Calculations on the (11-20) surface of MnB2 (space group P6/mmm) (6.0 Å film) with DFT (PBE) (remark: not the ground state) yield a net spin moment of 0.7 μB/atom.
With DFT (LDA), we obtain for the (11-20) surface of In4AlP3As2 (space group R3m) (4.1 Å film) a CBM depth below vacuum of 3.9 eV.
Calculations on ST12 Si with SCAN yield a cell volume per atom of 18 Å3/atom. Measurements on Si (Fd-3m) find a volume of 20.02 Å³/atom (298 K, diffraction).
With SCAN, we obtain for ordered Mg0.5Zn0.5O (space group P3m1) a calculated maximum bandgap in the neighbourhood of the Fermi energy of 2.143 eV and a calculated ε(lowest unoccupied) − ε(highest occupied) of 2.143 eV. As measured, Mg0.5Zn0.5O (alloy, P63mc) has a band gap of 4.5 eV (film).